Simulation summary

| Crystal | Space group | System | experiment | Method | Result |
|---|---|---|---|---|---|
| HgIn$_2$PbCl$_4$ | C2/m | - | - | r2SCAN | lattice constant a 13.18 Å; lattice constant b 4.377 Å; lattice constant c 9.025 Å; density 5.391 g/cm³; mean distance to the nearest neighbour 2.967 Å; β of the conventional cell 112.8 ° |
| layered hexagonal MgMoN$_2$ | - | substitutional Ir impurity at the Mo site (Ir$_\text{Mo}$), 1 of 8 replaced | - | r2SCAN | lattice constant a 2.934 Å; lattice constant c 10.53 Å; mean distance from the doped site to its 6 nearest neighbours 2.202 Å; change in volume per atom 1.265 % |
| Ca$_2$MnAlO$_5$ | Ima2 | - | a = 14.953, b = 5.463, c = 5.231 Å (diffraction, on the paper's own axes) | r2SCAN | lattice constant a 14.58 Å; lattice constant b 5.561 Å; lattice constant c 5.287 Å |
| TaNbMoRh | F$\bar{4}$3m | substitutional Ag impurity at the Rh site (Ag$_\text{Rh}$), 1 of 8 replaced | - | r2SCAN | lattice constant a 6.396 Å; mean distance from the doped site to its 8 nearest neighbours 2.804 Å; change in volume per atom 0.676 % |
| CrFe$_2$Ni$_9$ | P4/mmm | - | - | r2SCAN | lattice constant a 3.526 Å; lattice constant c 10.56 Å |
| Sr$_5$InAl$_8$ | R$\bar{3}$m | - | - | r2SCAN | lattice constant a 5.886 Å; lattice constant c 36.02 Å |
| SrCoO2Br | Cmcm | - | - | r2SCAN | lattice constant a 5.629 Å; lattice constant b 13.06 Å; lattice constant c 5.253 Å |
| FeCuAl | P4/nmm | - | - | r2SCAN | lattice constant a 2.977 Å; lattice constant c 8.355 Å; density 6.567 g/cm³; mean distance to the nearest neighbour 2.494 Å; shortest distance between two atoms 2.430 Å |
| MoCu | P4/mmm | - | - | r2SCAN | lattice constant a 2.570 Å; lattice constant c 4.109 Å; density 9.761 g/cm³; mean distance to the nearest neighbour 2.570 Å; shortest distance between two atoms 2.570 Å |
| Zr$_3$CoAl$_3$Sn$_2$ | P$\bar{6}$2m | - | - | r2SCAN | lattice constant a 7.020 Å; lattice constant c 3.997 Å; density 6.337 g/cm³; mean distance to the nearest neighbour 2.617 Å; shortest distance between two atoms 2.542 Å |
| Cd2Hg2STe3 | Cm | As substituting for Te (site 1 of 3), 16.7% As | - | r2SCAN | lattice constant a 15.01 Å; lattice constant b 4.448 Å; lattice constant c 7.714 Å; mean distance from the doped site to its 4 nearest neighbours 2.585 Å; change in volume per atom -3.373 % |
| ZrS$_2$I$_2$ | - | substitutional Br impurity at the I site (Br$_\text{I}$) in a sheet, 1 of 12 replaced | - | HSE06 | lattice constant a 7.320 Å; lattice constant b 12.39 Å; height between the outermost atoms 3.976 Å; mean distance from the doped site to its 2 nearest neighbours 2.781 Å; change in area per atom -0.856 % |
| Nb2CuCS2 | P3m1 | Sn substituting for Nb (3-fold site), 1 in 8 | - | r2SCAN | lattice constant a 3.404 Å; lattice constant c 8.991 Å; mean distance from the doped site to its 3 nearest neighbours 2.288 Å; change in volume per atom 2.412 % |
| omega-tungsten diboride | - | - | a = 2.985, c = 13.878 Å (W2B5 type, arc-melted, X-ray powder diffraction) | r2SCAN | lattice constant a 3.013 Å; lattice constant c 13.94 Å |
| MoRuAl$_4$ | Cmmm | substitutional Cd impurity at the Al site (Cd$_\text{Al}$) (next to 9 Al, 2 Mo and 3 Ru), 1 of 24 replaced | - | r2SCAN | lattice constant a 4.509 Å; lattice constant b 8.583 Å; lattice constant c 4.534 Å; mean distance from the doped site to its 14 nearest neighbours 2.921 Å; change in volume per atom 1.192 % |
| Y$_6$Sb$_5$Se | C2/m | - | - | r2SCAN | lattice constant a 7.533 Å; lattice constant b 13.02 Å; lattice constant c 7.518 Å |
| TaSn2SSe5 | P3m1 | - | - | r2SCAN+D3(BJ) | lattice constant a 3.689 Å; lattice constant c 18.52 Å |
| beta-polonium | - | - | a = 5.093, c = 4.927 Å (β (A10)) | PBEsol | lattice constant a 4.773 Å; lattice constant c 5.414 Å |
| FeAl6 | Cmcm | Sn substituting for Fe, 1 in 4 | - | r2SCAN | lattice constant a 7.593 Å; lattice constant b 6.565 Å; lattice constant c 8.804 Å; mean distance from the doped site to its 10 nearest neighbours 2.842 Å; change in volume per atom 6.876 % |
| InCoSb | F-43m | Ni substituting for Co, 1 in 8 | - | r2SCAN | lattice constant a 6.155 Å; mean distance from the doped site to its 8 nearest neighbours 2.683 Å; change in volume per atom 0.403 % |
| chromium gallium carbide MAX phase | - | substitutional Ta impurity at the Ga site (Ta$_\text{Ga}$), 1 of 8 replaced | - | PBEsol | lattice constant a 2.824 Å; lattice constant c 12.54 Å; mean distance from the doped site to its 12 nearest neighbours 2.749 Å; change in volume per atom 0.790 % |
| La$_3$YO$_6$ | R$\bar{3}$ | substitutional Ti impurity at the Y site (Ti$_\text{Y}$) (site 1 of 2), 1 of 4 replaced | - | r2SCAN | lattice constant a 10.17 Å; lattice constant c 11.45 Å; mean distance from the doped site to its 6 nearest neighbours 2.091 Å; change in volume per atom -2.341 % |
| Y$_3$CuGa$_2$Al$_3$ | P$\bar{6}$2m | - | - | r2SCAN | lattice constant a 6.947 Å; lattice constant c 4.252 Å; density 5.145 g/cm³; mean distance to the nearest neighbour 2.747 Å; shortest distance between two atoms 2.677 Å |
| β-tellurium monoiodide | - | - | a = 15.383, b = 4.182, c = 11.999 Å (crystal structure determination, on the paper's own axes) | r2SCAN+D3(BJ) | lattice constant a 15.68 Å; lattice constant b 4.205 Å; lattice constant c 12.25 Å |
| pyrite-type platinum pernitride | - | substitutional Bi impurity at the Pt site (Bi$_\text{Pt}$), 1 of 8 replaced | - | r2SCAN | lattice constant a 4.911 Å; mean distance from the doped site to its 6 nearest neighbours 2.281 Å; change in volume per atom 5.784 % |
| Rh4Ge3Si | Pm | Al substituting for Ge (site 3 of 3), 1 in 12 | - | r2SCAN | lattice constant a 5.676 Å; lattice constant b 3.172 Å; lattice constant c 6.499 Å; mean distance from the doped site to its 8 nearest neighbours 2.605 Å; change in volume per atom -0.624 % |
| Sc$_4$CNO$_2$ | I4/mmm | substitutional Zr impurity at the Sc site (Zr$_\text{Sc}$) (next to 1 C, 1 N and 4 O), 1 of 16 replaced | - | r2SCAN | lattice constant a 4.528 Å; lattice constant c 8.985 Å; mean distance from the doped site to its 6 nearest neighbours 2.280 Å; change in volume per atom 0.436 % |
| Cs$_2$TlTiBr$_6$ | I4/mmm | - | - | PBEsol | lattice constant a 7.985 Å; lattice constant c 11.28 Å |
| Ag$_2$ZnSiTe$_4$ | I$\bar{4}$ | substitutional Ga impurity at the Si site (Ga$_\text{Si}$), 1 of 5 replaced | - | r2SCAN | lattice constant a 6.319 Å; lattice constant c 11.99 Å; mean distance from the doped site to its 4 nearest neighbours 2.627 Å; change in volume per atom 0.136 % |
| Ca$_2$AgAl$_7$ | C222 | - | - | PBEsol | lattice constant a 5.974 Å; lattice constant b 5.989 Å; lattice constant c 11.39 Å |
| Sn2Ge5Si | P3m1 | Sb substituting for Sn (next to 4 Ge), 12.5% Sb | - | r2SCAN | lattice constant a 4.169 Å; lattice constant c 13.59 Å; mean distance from the doped site to its 4 nearest neighbours 2.665 Å; change in volume per atom 0.605 % |
| SrCaPdGa | C2 | Ge substituting for Ga, 1 in 7 | - | r2SCAN | lattice constant a 4.415 Å; lattice constant b 11.36 Å; lattice constant c 4.399 Å; mean distance from the doped site to its 2 nearest neighbours 2.569 Å; change in volume per atom -0.465 % |